Calculated properties

Formula; Space group; Method; Lattice parameter a [Å]; Lattice constant b [Å]; c [Å]; ρ [g/cm³]; Average nearest-neighbour interatomic distance [Å]; Average distance between Ge and its 4 nearest neighbours [Å]; measured
Ge2N2O; #36; r²SCAN; 9.330; 5.775; 5.124; 4.554; 1.784; 1.811; a = 9.312, b = 5.755, c = 5.105 Å (time-of-flight neutron diffraction, on the paper's own axes)